Computed values

When nickel(II) orthosilicate spinel is calculated with DFT (PBE), the ΔEf is -1.53 eV atom⁻¹. Experiment gives it a formation enthalpy of -1390 kJ/mol (powder, 298.15 K).
When wurtzite aluminum antimonide is calculated with r2SCAN meta-GGA (remark: doubtful: it includes the strain energy of another functional's geometry), the ΔEf is -0.25 eV atom⁻¹. Experiment gives AlSb (F-43m) a formation enthalpy of -12.034 kcal/mol, or -0.26092 eV/atom (298 K).
When Li2CaNb2O7 (Cmcm) is calculated with MACE-MPA-0+D3(BJ) (machine-learned potential), the ΔEf is -2.81 eV atom⁻¹.
We ran r2SCAN meta-GGA on Pb3Zr2TiO9 (Cm) (remark: doubtful: it includes the strain energy of another functional's geometry) and found that its ΔEf is -2.64 eV atom⁻¹.
We ran r2SCAN meta-GGA on NiPt3Si4 (Pm) and found that its ΔEf is -0.64 eV atom⁻¹.
We ran DFT (PBEsol) on zinc-blende GaP (F-43m) and found that its ΔEf is -0.38 eV atom⁻¹. Experiment gives GaP (F-43m) a formation enthalpy of -103 kJ/mol (from red phosphorus, at 298 K, by solution calorimetry in liquid tin).
When SnZn3O4 (Cm) is calculated with r2SCAN meta-GGA, the ΔEf is -1.48 eV atom⁻¹.
When NiSnAs2 (R3m) is calculated with PET-OMat-S (machine-learned potential), the ΔEf is -0.02 eV atom⁻¹.
When a sheet of W4Te3S5 is calculated with DFT (PBE) (remark: doubtful: it includes the strain energy of another functional's geometry), the ΔEf is -0.46 eV atom⁻¹.
We ran DFT-LDA on ordered In0.5Ga0.5S (R3m) and found that its ΔEf is -0.67 eV atom⁻¹.
We ran DFT (PBEsol) on wolframite indium niobate and found that its ΔEf is -2.35 eV atom⁻¹.
We ran PBE+D3 on SnGeSi4O12 (C2) and found that its ΔEf is -2.28 eV atom⁻¹.
We ran DFT (PBEsol) on Ti2NbMoSi8 (C222) (remark: doubtful: it includes the strain energy of another functional's geometry) and found that its ΔEf is -0.63 eV atom⁻¹.
When Mg2Zn2S3Se (Pmm2) is calculated with DFT (PBEsol), the ΔEf is -1.06 eV atom⁻¹.
When NbMoAs2 (P2_1/m) is calculated with PW91 (remark: doubtful: it includes the strain energy of another functional's geometry), the ΔEf is -0.43 eV atom⁻¹.
When a nanosheet of WTeSe (Pm) (1-layer) is calculated with DFT-LDA (remark: doubtful: it includes the strain energy of another functional's geometry), the ΔEf is -0.26 eV atom⁻¹.
When ordered Ga0.5Al0.5N (P3m1) is calculated with DFT (PBEsol), the ΔEf is -1.05 eV atom⁻¹.
When Ir2ZnSi2 (P-3m1) is calculated with PET-MAD-S 1.6 (machine-learned potential) (remark: doubtful: it relaxed to a cell whose proportions differ from the given one's by over 8%), the ΔEf is -0.53 eV atom⁻¹.
When PbCd5SeS4Te (Cm) is calculated with PET-OMat-S+D3(BJ) (machine-learned potential), the ΔEf is -0.53 eV atom⁻¹.
When In2Al8P5Sb4As (Cm) is calculated with DFT (PBE), the ΔEf is -0.32 eV atom⁻¹.
When a nanosheet of BiSbI6 (R3) (1-layer) is calculated with PBE+D3 (remark: doubtful: it includes the strain energy of another functional's geometry), the ΔEf is -0.64 eV atom⁻¹.
We ran SevenNet-0+D3(BJ) (machine-learned potential) on Y2InCu3O6 (C2/m) and found that its ΔEf is -1.97 eV atom⁻¹.
We ran r2SCAN meta-GGA on Cd2MgZnSn4O12 (R3) (remark: doubtful: it includes the strain energy of another functional's geometry) and found that its ΔEf is -1.84 eV atom⁻¹.
We ran PBEsol+D3(BJ) on BiSbS2I2 (Pmc2_1) and found that its ΔEf is -0.76 eV atom⁻¹.
When Ti2Ta2NbVSi12 (C2) is calculated with r2SCAN meta-GGA, the ΔEf is -0.49 eV atom⁻¹.
We ran PET-OMAD-S (machine-learned potential) on ScInNb2S4Se4 (Cm) (remark: doubtful: it includes the strain energy of another functional's geometry) and found that its ΔEf is -0.90 eV atom⁻¹.
When Sn2Ge3Se2S3 (Cm) is calculated with revTPSS (remark: doubtful: it includes the strain energy of another functional's geometry), the ΔEf is -0.34 eV atom⁻¹.
We ran vdW-DF-cx on a sheet of SnPt2SSe5 (Cm) (1 layer) (remark: doubtful: it includes the strain energy of another functional's geometry) and found that its ΔEf is -0.29 eV atom⁻¹.
When BaNCSI (P21/m) is calculated with DFT (PBEsol), the ΔEf is -0.95 eV atom⁻¹.
We ran DFT-LDA on CaZn2Ge2 (P4/nmm) (remark: doubtful: it includes the strain energy of another functional's geometry) and found that its ΔEf is -0.38 eV atom⁻¹.
We ran r2SCAN meta-GGA on MoRuCoPtSi8 (P2/m) (remark: doubtful: it includes the strain energy of another functional's geometry) and found that its ΔEf is -0.22 eV atom⁻¹.
When GdYGe2 (Amm2) is calculated with DFT (PBEsol), the ΔEf is -0.95 eV atom⁻¹.